First-principles data

* ordered Sn<sub>0.2</sub>Ge<sub>0.8</sub>Te (I4/mmm), under 2 GPa pressure: PET-OMat-S (machine-learned potential) volume per atom 27.1 Å³ per atom
* V<sub>2</sub>WO<sub>8</sub> (Cm): PBE+U volume per atom 13.3 Å³ per atom
* BiSb (bismuth antimonide) (P6<sub>3</sub>/mmc): PBEsol volume per atom 31.5 Å³ per atom
* 1T-hafnium ditelluride: r²SCAN+rVV10 volume per atom 30.9 Å³ per atom
* ordered In<sub>0.25</sub>Al<sub>0.75</sub>N (P3m1): PBEsol volume per atom 11.6 Å³ per atom
* Pd<sub>2</sub>ZnBi (Fm-3m): PET-OMAD-S (machine-learned potential) volume per atom 17.2 Å³ per atom
* ZnWO<sub>4</sub> (zinc tungstate) (F-43m): PET-OMAD-S (machine-learned potential) volume per atom 25.8 Å³ per atom [observed: ZnWO4 (P2/c): volume 11.03 Å³/atom (diffraction)]
* NbRhCoAg (Pmmm): PBEsol volume per atom 14.1 Å³ per atom
* rock-salt PbTe (Fm-3m): LDA volume per atom 32.7 Å³ per atom [observed: volume 33.90 Å³/atom (diffraction)]
* SnSi<sub>2</sub>O<sub>6</sub> (C2): PBEsol volume per atom 14.1 Å³ per atom
* Hf<sub>2</sub>NbVSi<sub>4</sub> (Pmmm): PET-OMAD-S (machine-learned potential) volume per atom 15.6 Å³ per atom
* NiCr<sub>2</sub>O<sub>4</sub> (nickel chromite) (Fd-3m), -0.75% [001] uniaxial strain: MACE-MPA-0 (machine-learned potential) volume per atom 10.7 Å³ per atom [observed: unstrained NiCr2O4 (Fd-3m): volume 10.24 Å³/atom (302 K, diffraction)]
* Ag4GaAl7 (R3m): MACE-MPA-0 (machine-learned potential) volume per atom 19.2 Å³ per atom
* AlB2-type scandium diboride: r2SCAN volume per atom 10.1 Å³ per atom [observed: volume 10.08 Å³/atom (diffraction)]
* ordered Ge<sub>0.625</sub>Si<sub>0.375</sub> (Cm), +3% [100] uniaxial strain: Tersoff (force field) volume per atom 22.0 Å³ per atom
* ZnSnSSe (P3m1): PBEsol volume per atom 24.9 Å³ per atom